compound  symmetry  case  functional  magnetic moment [μB/atom]  experiment
CoRhMnGe  F-43m  uniaxial strain ε = +1% along [111]  DFT-PBEsol  1.25  CoRhMnGe (LiMgPdSn-type (Y-type) cubic Heusler, F-43m): saturation moment per atom 1.225 μB (5 K, vibrating sample magnetometry up to 50 kOe)